Simulation summary

crystal  space group  method  valence state of the f-block ion (Hubbard-I limit)  Hubbard-I charge-transfer energy Δ_CT (filled bands → f shell) [eV]
Sm2Au9Al3  C2/c  the Hubbard-I limit (on PBEsol, with multiplets scaled to measurement)  3  0.9
CsSmHgTe3  Cmcm  the Hubbard-I limit (on PBEsol, with multiplets scaled to measurement)  3  1.3
TmMg7Pd8Sn8  F-43m  the Hubbard-I limit (on PBEsol, with multiplets scaled to measurement)  3  1.6
α-PrIr2Si2  -  the Hubbard-I limit (on PBEsol, with multiplets scaled to measurement)  3  2.8
PrNdTe2  R-3m  the Hubbard-I limit (on PBEsol, with multiplets scaled to measurement)  3  1.2